First-principles data

evGW0@r2SCAN predicts that W2SSe2Te in P3m1 has a calculated direct gap E_g,dir of 1.435 eV.
optB88-vdW+U gives Zn6SnSSe6 in R3m a calculated direct gap E_g,dir of 0.887 eV.
HSE06 gives Cd4Hg2S3Se3 in P3m1, no. 156 (biaxially strained by +0.8% in the (0001) plane) a calculated direct gap E_g,dir of 0.965 eV, an E_strain of 0.865 meV atom⁻¹ and an avg. in-plane stress (+ = tension) of 0.747 GPa.
HSE03 gives C2SiTi in P63mc, no. 186 (+1.5% strain along the [11-20] axis, no transverse cell relaxation) a calculated direct gap E_g,dir of 1.843 eV.
vdW-DF-C09 gives CdGeMg2S4 in Cm, no. 8 (biaxially strained by +2% in the (001) plane) (remark: doubtful: the gap is so narrow that the bands may be crossed or inverted) a calculated direct gap E_g,dir of 0.804 eV.
LDA gives oxygen difluoride in Pnma, no. 62 (at 8 GPa) a calculated direct gap E_g,dir of 1.896 eV.
HSE06+D3(BJ) predicts that C4H5N3O5 in P-1, no. 2 (biaxially strained by -2.4% in the (001) plane) has a calculated direct gap E_g,dir of 3.851 eV.
optB88-vdW gives C10H5ClO3 in P-1 (at 4 GPa) a calculated direct gap E_g,dir of 2.288 eV.
GLLB-SC gives wurtzite-stannite CdCu2S4Si a calculated direct gap E_g,dir of 2.627 eV. When CdCu2S4Si (Pmn21) is measured, the band gap is 2.45 eV (orthorhombic).
LAK gives lead metastannate in C2/m, no. 12 a calculated direct gap E_g,dir of 2.719 eV. As measured, PbSnO3 (Fd-3m) has a band gap of 2.8 eV (powder, UV-vis diffuse reflectance).
HSE03 gives palladium diphosphide in Pa-3, no. 205 a calculated direct gap E_g,dir of 0.950 eV.
HSE06 gives SSn5Te4 in Imm2, no. 44 (+3% equibiaxial strain in (100), other strain components zero) a calculated direct gap E_g,dir of 0.678 eV.